Simulation summary

HSE06 run on AlCoSc2 [P4/mmm, No. 123] finished: mean density of states in a window of roughly ±0.2 eV centred on EF = 0.348 states/eV per atom, electron spin polarization in an energy window around EF = -4.03 %, maximum local spin moment = 1.678 Bohr magnetons
PBEsol run on MgHf3N4 [I4/mmm], +2.25% uniaxial strain along [001], other dimensions held finished: mean density of states in a window of roughly ±0.2 eV centred on EF = 0.196 states/eV per atom, strain energy Es = 8.363 meV/atom, uniaxial stress (+ tensile, − compressive) = 10.48 GPa
PBEsol run on Al3Ni3Ru2Si2 [Amm2, No. 38], +2% biaxial strain in the (001) plane finished: mean density of states in a window of roughly ±0.2 eV centred on EF = 0.332 states/eV per atom, strain energy Es = 11.08 meV/atom, avg. in-plane stress (+ = tension) = 7.131 GPa
PBEsol run on NbMgSr2O6 [C2/m, No. 12], +1.5% biaxial strain in the (001) plane finished: mean density of states in a window of roughly ±0.2 eV centred on EF = 0.711 states/eV per atom, strain energy Es = 3.763 meV/atom, avg. in-plane stress (+ = tension) = 3.385 GPa
BLYP run on NaCu2LaP2 [P-3m1] finished: mean density of states in a window of roughly ±0.2 eV centred on EF = 0.116 states/eV per atom
r²SCAN+rVV10 run on AgNb3Ta2 [Cmmm, No. 65] finished: mean density of states in a window of roughly ±0.2 eV centred on EF = 0.997 states/eV per atom
rev-vdW-DF2 run on Cd2AgY3 [P-3m1, No. 164] finished: mean density of states in a window of roughly ±0.2 eV centred on EF = 1.117 states/eV per atom
PBEsol run on Al3Cr4Hf [P4/mmm, No. 123], on the lattice of TaCr4Al3 finished: mean density of states in a window of roughly ±0.2 eV centred on EF = 0.749 states/eV per atom, electron spin polarization in an energy window around EF = -10.66 %, maximum local spin moment = 2.402 Bohr magnetons, orbital part of the moment on the most strongly magnetic element = -0.030 Bohr magnetons
r2SCAN run on Al2InC [R-3m, No. 166] finished: mean density of states in a window of roughly ±0.2 eV centred on EF = 0.112 states/eV per atom
PBEsol run on Ti3SiB [Cmcm], on the lattice of Ti3SiC finished: mean density of states in a window of roughly ±0.2 eV centred on EF = 0.679 states/eV per atom, polycrystalline shear modulus in the Voigt-Reuss-Hill approximation = 100.7 GPa, Young's modulus E in the Hill approximation = 256.0 GPa, Poisson's ratio (Voigt–Reuss–Hill average) = 0.271, vL (polycrystal) = 8.368 km/s, aggregate shear-wave velocity VS = 4.687 km/s
r2SCAN run on YHg2Al2 [I4/mmm], on the lattice of YAu2Al2 finished: mean density of states in a window of roughly ±0.2 eV centred on EF = 0.202 states/eV per atom
SCAN run on Fe3Pt [Cmmm], on the lattice of Fe3Ni finished: mean density of states in a window of roughly ±0.2 eV centred on EF = 0.754 states/eV per atom, avg. Fermi velocity vF = 3.813 10⁵ m/s, electron spin polarization in an energy window around EF = -20.59 %, maximum local spin moment = 2.700 Bohr magnetons; vs lab value: unstrained Fe3Pt (Pm-3m): ordered moment 2.7 μB (for Fe)
HSE06 run on SiMnSe4 [C2/m, No. 12], -0.5% biaxial strain in the (100) plane finished: mean density of states in a window of roughly ±0.2 eV centred on EF = 0.101 states/eV per atom, electron spin polarization in an energy window around EF = 74.03 %, maximum local spin moment = 3.698 Bohr magnetons
MS0 run on NbNi6Si [P4/mmm] finished: mean density of states in a window of roughly ±0.2 eV centred on EF = 0.561 states/eV per atom
PBEsol run on CoTi2Sb [P21/m, No. 11] finished: mean density of states in a window of roughly ±0.2 eV centred on EF = 0.814 states/eV per atom, polycrystalline shear modulus in the Voigt-Reuss-Hill approximation = 55.18 GPa, Young's modulus E in the Hill approximation = 145.2 GPa, Poisson's ratio (Voigt–Reuss–Hill average) = 0.315, vL (polycrystal) = 5.425 km/s, aggregate shear-wave velocity VS = 2.818 km/s
PBEsol run on Ag5Hf2 [I4/mmm, No. 139] finished: mean density of states in a window of roughly ±0.2 eV centred on EF = 0.356 states/eV per atom
r2SCAN run on RuPdSi2 [P4mm, No. 99], on the lattice of NiPdSi2 finished: mean density of states in a window of roughly ±0.2 eV centred on EF = 0.568 states/eV per atom, avg. Fermi velocity vF = 2.663 10⁵ m/s
WC run on PbAu3Mg4 [R-3m, No. 166] finished: mean density of states in a window of roughly ±0.2 eV centred on EF = 0.326 states/eV per atom
HSE06 run on CrNb5 [Cmmm, No. 65] finished: mean density of states in a window of roughly ±0.2 eV centred on EF = 0.939 states/eV per atom
optB88-vdW run on Ni5Mo [P-62m, No. 189] finished: mean density of states in a window of roughly ±0.2 eV centred on EF = 1.133 states/eV per atom
HSEsol run on Ir7Ti [Fm-3m, No. 225] finished: mean density of states in a window of roughly ±0.2 eV centred on EF = 0.410 states/eV per atom
HSE06 run on Zn4NbTi [F-43m, No. 216] finished: mean density of states in a window of roughly ±0.2 eV centred on EF = 0.622 states/eV per atom
LDA run on IrCoNb2 [Pmn21, No. 31], -4.5% biaxial strain in the (010) plane finished: mean density of states in a window of roughly ±0.2 eV centred on EF = 0.717 states/eV per atom
SCAN run on Sr2PtPd3Ga4 [P-4m2] finished: mean density of states in a window of roughly ±0.2 eV centred on EF = 0.554 states/eV per atom